When nitrogen on the sulfur site in WSSe in No. 164 (under +1.5% of biaxial strain in the (0001) plane (on the ordered crystal's own axes), 1 in 8) is calculated with PBE+D3(BJ), the lattice constant a is 3.264 Å, the lattice constant c is 12.35 Å, the mean distance from the doped site to its 3 nearest neighbours is 2.019 Å and the change in volume per atom is -0.440 %.

When C14 CaMg₂ is calculated with DFT-r2SCAN, the lattice constant a is 6.272 Å and the lattice constant c is 9.956 Å. When CaMg2 (P63/mmc) is measured, a = 6.239, c = 10.146 Å (hexagonal).

When a (110)-oriented slab of WGeSi (about 14 Å thick) is calculated with DFT-PBE, the lattice constant a is 4.648 Å, the lattice constant b is 8.078 Å, the mean distance to the nearest neighbour is 2.581 Å and the height between the outermost atoms is 12.03 Å.

When ordered Mg₀.₅Zn₀.₅O in No. 6 is calculated with DFT-r2SCAN, the lattice constant a is 5.580 Å, the lattice constant b is 3.227 Å and the lattice constant c is 7.882 Å.

We ran DFT-PBEsol on ordered Sn₀.₃₇₅Si₀.₆₂₅ in No. 1 and found that its lattice constant a is 4.098 Å, its lattice constant b is 7.152 Å and its lattice constant c is 7.207 Å.

When ordered TiSi₀.₇₅Ge₀.₂₅ in No. 69 is calculated with DFT-r2SCAN, the lattice constant a is 7.289 Å, the lattice constant b is 7.584 Å and the lattice constant c is 8.593 Å.

We ran DFT-r2SCAN on antimony on the cadmium site in cadmium thiogallate (CdGa₂S₄) in No. 227 (25% Sb) and found that its lattice constant a is 10.51 Å, its mean distance from the doped site to its 4 nearest neighbours is 2.603 Å and its change in volume per atom is 2.571 %.

When aluminum on the mercury site in ordered Cd₀.₅Hg₀.₅Te in No. 160 (1 in 7) is calculated with DFT-PBE, the lattice constant a is 4.689 Å, the lattice constant c is 22.93 Å, the mean distance from the doped site to its 4 nearest neighbours is 2.686 Å and the change in volume per atom is -0.599 %.

When Ba2F2BrCl in P4mm is calculated with DFT-PBEsol, the lattice constant a is 4.399 Å and the lattice constant c is 7.287 Å.

When oxygen on the nitrogen site (site 2 of 4) in alpha-silicon nitride in No. 159 (1 in 16) is calculated with DFT-PBEsol, the lattice constant a is 7.838 Å, the lattice constant c is 5.619 Å, the mean distance from the doped site to its 3 nearest neighbours is 1.818 Å and the change in volume per atom is 1.334 %.

We ran DFT-PBE on nitrogen on the oxygen site (next to 1 Al and 2 Ga) in GaAlO₃ in No. 8 (1 in 18) and found that its lattice constant a is 12.34 Å, its lattice constant b is 3.020 Å, its lattice constant c is 5.740 Å, its mean distance from the doped site to its 3 nearest neighbours is 1.883 Å and its change in volume per atom is 0.768 %.

We ran DFT-PBEsol on titanium on the tantalum site in 6H-Ba₄Ta₂O₉ in No. 176 (1 in 4) and found that its lattice constant a is 6.023 Å, its lattice constant c is 16.42 Å, its mean distance from the doped site to its 3 nearest neighbours is 1.836 Å and its change in volume per atom is -1.005 %.

When Cu2TlTe2 in I4/mmm is calculated with DFT-r2SCAN, the lattice constant a is 4.011 Å and the lattice constant c is 15.53 Å. In the lab, it shows c = 15.21 Å (single crystal, single-crystal X-ray diffraction).

We ran DFT-r2SCAN on Ga2Al2SbPAs2 in Fmm2 and found that its lattice constant a is 8.125 Å, its lattice constant b is 8.130 Å and its lattice constant c is 11.43 Å.

When GaAlAsSb in P3m1 is calculated with DFT-PBEsol, the lattice constant a is 4.158 Å, the lattice constant c is 6.863 Å, the density is 4.742 g/cm³, the mean distance to the nearest neighbour is 2.509 Å and the shortest distance between two atoms is 2.466 Å.

We ran DFT-r2SCAN on carbon on the nitrogen site in aluminum nitride (AlN) (12.5% C) and found that its lattice constant a is 3.142 Å, its lattice constant c is 4.983 Å, its mean distance from the doped site to its 4 nearest neighbours is 1.955 Å and its change in volume per atom is 2.278 %.

We ran DFT-PBE on a substitutional tantalum impurity in molybdenum (Mo) (1 in 32) and found that its lattice constant a is 3.166 Å, its mean distance from the doped site to its 8 nearest neighbours is 2.764 Å and its change in volume per atom is 0.416 %.

When TiWSi₄ in No. 22 is calculated with DFT-r2SCAN, the lattice constant a is 4.658 Å, the lattice constant b is 8.278 Å and the lattice constant c is 8.514 Å.

When platinum on the palladium site in palladium diarsenide (PdAs₂) in No. 15 (1 in 18) is calculated with DFT (LDA), the lattice constant a is 6.922 Å, the lattice constant b is 6.160 Å, the lattice constant c is 6.147 Å, the mean distance from the doped site to its 4 nearest neighbours is 2.409 Å and the change in volume per atom is 0.093 %.

When Ti₄C₃N in No. 166 is calculated with DFT-PBEsol, the lattice constant a is 3.022 Å and the lattice constant c is 29.57 Å.

We ran DFT-PBEsol on Bi substituting for Te (site 6 of 6) in MgCd3Zn2Te6 in P3m1 (1 in 18) and found that its lattice constant a is 4.458 Å, its lattice constant c is 22.35 Å, its mean distance from the doped site to its 4 nearest neighbours is 2.811 Å and its change in volume per atom is 0.279 %.

When nitrogen on the oxygen site (3-fold site) in monoclinic zirconia in No. 14 (1 in 16) is calculated with DFT-PBEsol, the lattice constant a is 5.150 Å, the lattice constant b is 5.224 Å, the lattice constant c is 5.282 Å, the mean distance from the doped site to its 3 nearest neighbours is 2.133 Å and the change in volume per atom is 0.337 %.

When Al5PAs3Sb in R3m is calculated with DFT-r2SCAN, the lattice constant a is 4.055 Å and the lattice constant c is 49.76 Å.

We ran DFT-PBEsol on K₂NaCl₃ in No. 164 and found that its lattice constant a is 4.235 Å and its lattice constant c is 10.48 Å.

We ran DFT-PBE on a substitutional boron impurity in germanium (Ge) (1 in 54) and found that its lattice constant a is 5.723 Å, its mean distance from the doped site to its 4 nearest neighbours is 2.181 Å and its change in volume per atom is -2.362 %.

We ran DFT-PBE on ScAgO₂ in No. 194 and found that its lattice constant a is 3.236 Å and its lattice constant c is 12.45 Å.

When tin on the indium site in InAlS₃ in No. 194 (25% Sn) is calculated with DFT-r2SCAN, the lattice constant a is 3.959 Å, the lattice constant c is 15.35 Å, the mean distance from the doped site to its 6 nearest neighbours is 2.702 Å and the change in volume per atom is 1.067 %.

We ran DFT-PBE on TiNbMo₂ in No. 44 and found that its lattice constant a is 3.192 Å, its lattice constant b is 4.474 Å, its lattice constant c is 9.208 Å, its density is 8.402 g/cm³, its mean distance to the nearest neighbour is 2.720 Å and its shortest distance between two atoms is 2.688 Å.

We ran DFT-PBE on RuIr₃O₈ in No. 65 and found that its lattice constant a is 6.412 Å, its lattice constant b is 6.414 Å and its lattice constant c is 6.349 Å.

We ran PBE+D3(BJ) on La2PI2 in P-3m1 and found that its lattice constant a is 4.277 Å, its lattice constant c is 10.80 Å, its density is 5.459 g/cm³, its mean distance to the nearest neighbour is 3.072 Å and its mean spacing of the layers is 10.80 Å.

When a sheet of GeSSe is calculated with DFT (LDA), the lattice constant a is 3.446 Å, the mean distance to the nearest neighbour is 2.446 Å, the height between the outermost atoms is 2.896 Å and the mean distance from Se to its 3 nearest neighbours is 2.510 Å.

We ran DFT-PBEsol on SnC₃O₈ in No. 5 and found that its lattice constant a is 5.861 Å, its lattice constant b is 5.919 Å and its lattice constant c is 6.527 Å.